When Co2VGa (Fm-3m) is measured, the formation enthalpy is -113 kJ/mol (at 298 K, by direct synthesis calorimetry). At the BEEF-vdW, with its ensemble's spread level, Co2VGa (space group Fm-3m) shows an E_f of -0.27 eV per atom.

Experimentally, Co2FeGe (Fm-3m) has an ordered moment of 2.56 μB (for Fe, 5 K, powder neutron diffraction). At the r²SCAN+D3 level, Heusler Co2FeGe (space group Fm-3m, cubic) shows a Co spin moment of 1.54 μB and a Fe spin moment of 3.11 μB.